{"formula": "fluorite-type AuIn2", "xc": "DFT (PBE)", "energy of formation [eV/atom]": -0.2, "measured": "formation enthalpy -18 kcal/mol (298.15 K)"}
{"formula": "Cu3Au-type Pt3Sn", "case": "+2% biaxial strain in (001), no Poisson relaxation", "xc": "DFT (PBE)", "density of states within about 0.2 eV of the Fermi level [states/eV per atom]": 0.298, "mean Fermi velocity [10⁵ m/s]": 3.026}
{"formula": "LiBeSb", "sg": "P4/nmm", "xc": "DFT (PBEsol)", "energy of formation [eV/atom]": -0.2}
{"formula": "TiWGe", "sg": "No. 160", "xc": "PW91", "density of states within about 0.2 eV of the Fermi level [states/eV per atom]": 1.065, "mean Fermi velocity [10⁵ m/s]": 2.859}
{"formula": "rosiaite-type lead metaantimonate", "xc": "PBE0@PBE", "calculated band gap [eV]": 3.8, "measured": "optical gap 3.54 eV (taking the edge as indirect, at an unstated temperature, by diffuse reflectance, on a powder)"}
{"formula": "Li2ClF", "sg": "P4/mmm", "xc": "DFT (PBEsol)", "remark": "doubtful", "hole mass (harmonic mean over directions) [m_e]": 0.930}
{"formula": "ScAl2N3", "sg": "No. 119", "xc": "DFT-LDA", "volume [Å³/atom]": 11}
{"formula": "Ni3Pb2O2", "sg": "R-3m", "xc": "DFT (PBEsol)", "energy of formation [eV/atom]": -0.4}